Simulation summary

When IrPt$_{2}$Sn (P4/mmm) is calculated with PBEsol, the enthalpy of formation is -0.2 eV per atom.

When MoNiSi$_{2}$ (Cm) is calculated with PBEsol, the average DOS within approximately ±0.2 eV of the Fermi level is 0.527 states/eV per atom, the Fermi-surface average of v$_{F}$ is 2.751 10⁵ m/s, the G$_{VRH}$ is 73.20 GPa, the VRH Young's modulus is 196.3 GPa, the Drude plasma energy ħω_p averaged over directions is 3.062 eV and the mean ρ$_{0}$ × λ over crystal directions is 17.73 10⁻¹⁶ Ω m².

When HfPtS$_{6}$Zr (P3m1) (biaxially strained by +2.25% in the (0001) plane, cell otherwise fixed) is calculated with r²SCAN+D3(BJ), the strain energy E$_{s}$ is 12.91 meV atom⁻¹ and the half-trace of the in-plane stress tensor (compression negative) is 4.151 GPa.

We ran PBEsol on ScInN2 (P3m1) (-3% uniaxial strain along [1-100]) and found that its strain energy E$_{s}$ is 5.679 meV atom⁻¹ and its tension-positive uniaxial stress is -3.927 GPa.

We ran PBEsol on Rb2PbCd2S4 (C2/m) and found that its enthalpy of formation is -0.8 eV per atom.

We ran PBEsol on CuNb$_{2}$Pt (I4/mmm) and found that its mean ρ$_{0}$ × λ over crystal directions is 7.627 10⁻¹⁶ Ω m², its ρλ figure of merit for basal-plane transport is 6.403 10⁻¹⁶ Ω m², its product of resistivity and electron mean free path along the c direction is 12.35 10⁻¹⁶ Ω m² and its Poisson's ratio (Voigt–Reuss–Hill average) is 0.340.

We ran optB88-vdW on Zr2SeS (Imma) (remark: doubtful: it includes the strain energy of another functional's geometry) and found that its energy relative to the composition-weighted average of ZrS and ZrSe in their P4/nmm forms is 25.90 meV atom⁻¹.

We ran r²SCAN+D3(BJ) on Ca$_{2}$LaY (P4mm) and found that its enthalpy of formation is 0.1 eV per atom.

We ran HSE06 on VRh3 (P63/mmc) (remark: doubtful: it includes the strain energy of another functional's geometry) and found that its enthalpy of formation is -0.5 eV per atom.

When TaRu2Si (P4/mmm) is calculated with PET-OMAD-S (machine-learned potential), the bulk modulus K is 260 GPa.

We ran PBEsol on Al$_{7}$As$_{2}$P$_{4}$Sb (R3m) (in the unit cell of Ga$_{7}$P$_{4}$As$_{2}$Sb) and found that its average DOS within approximately ±0.4 eV of the Fermi level is 0.046 states/eV per atom.

We ran PET-OMAD-S (machine-learned potential) on O$_{2}$Si (C222$_{1}$) and found that its bulk modulus K is 18 GPa. In experiments on O2Si (amorphous, fused silica), the bulk modulus is 38 GPa.

When AgNO$_{3}$ (R$\bar{3}$c) is calculated with vdW-DF3-opt1, the average DOS within approximately ±0.2 eV of the Fermi level is 1.054 states/eV per atom.

We ran PBEsol on Pt4AlGa3Ge4 (P-43m) (+1% uniaxial strain along [001]) and found that its computed band gap E$_{g}$ is 0.0 eV.

When InAlS3 (R3c) (-1.5% uniaxial strain along [0001]) is calculated with PBEsol (remark: without LO-TO splitting), the maximum zone-center phonon frequency (no LO-TO splitting) is 373 cm^-1.

When AgTaF6 (R-3m) is calculated with SevenNet-l3i5 (machine-learned potential), the volume per atom is 15 Å³ per atom. Experimentally, AgTaF6 (P42/mcm) has a volume of 14.98 Å³/atom (diffraction).

When HfSnS4 (C2/m) is calculated with rev-vdW-DF2, the G$_{VRH}$ is 22.47 GPa, the VRH Young's modulus is 56.52 GPa and the Poisson's ratio (Voigt–Reuss–Hill average) is 0.258.

When Ag$_{3}$Pt (Pm$\bar{3}$m) is calculated with PBEsol, the enthalpy of formation is 0.0 eV per atom.

When Ga$_{2}$InZr (I$\bar{4}$m2) is calculated with r2SCAN, the ρλ figure of merit for basal-plane transport is 16.05 10⁻¹⁶ Ω m² and the product of resistivity and electron mean free path along the c direction is 17.69 10⁻¹⁶ Ω m².

We ran PBEsol on NOTa (C2/m) (-1.5% strain applied along the [001] axis) and found that its strain energy E$_{s}$ is 2.658 meV atom⁻¹ and its tension-positive uniaxial stress is -4.168 GPa.

When Ag$_{3}$AlIn$_{2}$Pd$_{3}$Pt$_{3}$ (Cmm2) is calculated with r2SCAN, the lowest ω$_{opt}$(Γ) (< 0 if imaginary) is 72.98 cm^-1.

We ran PBEsol+DMFT on MnTe (Cmc2$_{1}$) and found that its maximum long-time d-shell magnetic moment in the paramagnetic phase is 4.754 μ_B and its max. d-shell μ$_{inst}$ is 4.780 μ_B.

When Au$_{2}$Y$_{2}$Zn (Cmmm) is calculated with HSE06, the enthalpy of formation is -0.7 eV per atom.

When NScTi (P$\bar{6}$m2) (in the unit cell of ScZrN) is calculated with r2SCAN, the product of resistivity and electron mean free path along the c direction is 42.61 10⁻¹⁶ Ω m².

When BiLiOSe (P4/nmm) (under biaxial strain of -0.75% in the (001) plane) is calculated with r2SCAN, the volume per atom is 18 Å³ per atom.

We ran PBEsol on ordered Cd$_{0.5}$Zn$_{0.5}$Se$_{0.75}$Te$_{0.25}$ (C2) and found that its bulk modulus K is 55 GPa.

When AgGa (R$\bar{3}$m) is calculated with PET-OMat-S (machine-learned potential), the volume per atom is 18 Å³ per atom. Measurements on AgGa (Pm-3m) find a volume of 15.94 Å³/atom (diffraction).

We ran r2SCAN on In$_{2}$Pt$_{3}$Te$_{2}$ (R$\bar{3}$m) and found that its average DOS within approximately ±0.2 eV of the Fermi level is 0.373 states/eV per atom.

When K5H4Cl (Immm) is calculated with r2SCAN, the lowest ω$_{opt}$(Γ) (< 0 if imaginary) is 46.47 cm^-1, the orientationally averaged electronic relative permittivity ε$_{r}$,∞ is 2.486 and the zero-frequency electronic refractive index (directional average) is 1.577.

When ordered BeHg$_{0.5}$Zn$_{0.5}$Se$_{2}$ (Cm) is calculated with SevenNet-l3i5 (machine-learned potential), the lowest ω$_{opt}$(Γ) (< 0 if imaginary) is 31.55 cm^-1.

We ran SevenNet-l3i5 (machine-learned potential) on Cl$_{6}$PbRh (R$\bar{3}$m) (in the unit cell of BaRhCl$_{6}$) (remark: without LO-TO splitting) and found that its maximum zone-center phonon frequency (no LO-TO splitting) is 324 cm^-1.

We ran vdW-DF-C09 on S$_{4}$SnV (P2/m) and found that its volume per atom is 20 Å³ per atom.